{"compound": "ScHfNi", "space_group": "Pnma", "system": "(001) surface, 3.8 Å film", "method": "PBEsol", "surface formation energy [J/m2]": 1.7}
{"compound": "AuGa", "space_group": "P6₃/mmc", "system": "(112̄0) facet, 9.6-Å-thick slab", "method": "SCAN+rVV10", "remark": "doubtful: it includes the strain energy of another functional's geometry", "surface formation energy [J/m2]": 1.1}
{"compound": "Zr₂S₃Se", "space_group": "C2/m", "system": "2D form, 2L", "method": "HSE06+D3", "ionization potential (IP) [eV]": 6.7, "expt.": "ZrS1.5Se0.5 (alloy, P-3m1): ionisation energy 6.74 eV ((001) face, photoemission threshold)"}
{"compound": "Zr₄NiAg", "space_group": "P4/mcc", "system": "(101) facet, 6.2-Å-thick slab", "method": "PBEsol", "average DOS within approximately ±0.2 eV of the Fermi level [states/eV per atom]": 1.325}
{"compound": "TiNi3Ge2", "space_group": "P63/mmc", "system": "Si substituting for Ge, 1 in 12", "method": "HSE06", "remark": "doubtful: it includes the strain energy of another functional's geometry", "energy of substitution [eV]": -0.5}
{"compound": "SrAgBiSe₃", "space_group": "P2₁/m", "system": "neutral Se vacancy (next to 1 Ag, 2 Bi and 3 Sr), 24-site supercell, all Δμ = 0 relative to the elemental phases", "method": "PBEsol", "formation enthalpy [eV]": 1.9}
{"compound": "Hf₃PtSe₈", "space_group": "C2/m", "system": "2D form, 1-layer", "method": "r²SCAN+D3(BJ)-ATM", "formation energy [eV atom⁻¹]": -1.2}
{"compound": "Rb2OsF6", "space_group": "Fm-3m", "method": "PBEsol", "average DOS within approximately ±0.4 eV of the Fermi level [states/eV per atom]": 0.465, "spin polarization around the Fermi energy [%]": -99.62, "largest atomic spin magnetic moment [μ_B]": 1.137}